DFT results

CuInS2 (P63/mmc)
functional: PBEsol
remark: without LO-TO splitting
highest optical phonon frequency at Γ: 445 1/cm
expt.: CuInS2 (I-42d): highest zone-centre phonon = 328 cm⁻¹ (infrared spectroscopy)

AlInNSb (P3m1)
functional: PBEsol
remark: doubtful
mean Fermi velocity ⟨v_F⟩: 4.647 10⁵ m/s

W2AuAl5 (P4/mmm), at 10 GPa
functional: EAM (force field)
V/N: 15.9 Å³ per atom

InLiCs2Cl6 (P4/mmm), (001) in-plane biaxial strain of +0.8%
functional: HSE06@PBE
calculated energy gap: 2.32 eV

ordered Ga0.75In0.125Al0.125N (P-42m), (001) biaxial strain, ε_∥ = +1%, ε_⊥ = 0
functional: PBEsol
mean NN distance: 1.957 Å
minimum first-shell coordination distance d_min of N: 1.908 Å
longest N–neighbour distance in the first coordination sphere: 2.129 Å

ordered Pt2Si0.25Ge0.75 (P-6m2), 2.5 GPa
functional: r2SCAN
density of states within about 0.4 eV of the Fermi energy: 0.404 states/eV per atom

TiVO4 (Cmmm), -2% uniaxial strain along [010]
functional: MACE-MPA-0 (machine-learned potential)
strain energy per atom: 3.820 meV per atom
uniaxial stress (tension positive): -5.892 GPa

HfTi2BaO6 (P4/mmm)
functional: PBE
compression modulus: 174 GPa

beta-Sn3N4
functional: PBE0@PBE
calculated energy gap: 1.97 eV
expt.: Sn3N4 (γ, spinel, Fd-3m): band gap = 1.55 eV

C15 Al2La
functional: PBE
density of states within about 0.2 eV of the Fermi energy: 0.647 states/eV per atom

GaAlNAs (R3m)
functional: PBE
V/N: 19.2 Å³ per atom

Ti2PtCu (P4mm)
functional: MACE-MPA-0 (machine-learned potential)
remark: without LO-TO splitting
highest optical phonon frequency at Γ: 278 1/cm

ordered In0.5Ga0.5P0.5As0.5 (P3m1), uniaxial ε_[0001] = -3%, ε_⊥ = 0
functional: PBEsol
calculated lowest direct band-gap energy E_dir: 0.214 eV

wurtzite LiBr (P6_3mc), -1.5% [1-100] uniaxial strain
functional: PBEsol
unit-cell edge length a: 4.099 Å
lattice parameter c: 6.639 Å
crystal density: 2.954 g/cm³
mean NN distance: 2.508 Å
minimum first-shell coordination distance d_min of Li: 2.508 Å
longest Li–neighbour distance in the first coordination sphere: 2.519 Å
expt.: unstrained LiBr (Fm-3m): density = 3.47 g/cm³ (given as specific gravity)

TaZrYLu (Pmm2), (001) biaxial strain, ε_∥ = -2.25%, ε_⊥ = 0
functional: revTPSS
density of states within about 0.2 eV of the Fermi energy: 1.053 states/eV per atom
mean Fermi velocity ⟨v_F⟩: 2.482 10⁵ m/s

Sr2PbSnO6 (C2/m)
functional: SevenNet-0+D3(BJ) (machine-learned potential)
G_Hill: 49.19 GPa
VRH Young's modulus: 130.7 GPa
Poisson's ratio ν_H in the Hill approximation: 0.328
longitudinal wave velocity of the polycrystalline aggregate: 5.271 km s⁻¹
S-wave velocity of the polycrystalline material: 2.667 km s⁻¹
θ_D from the mean sound velocity: 366.4 K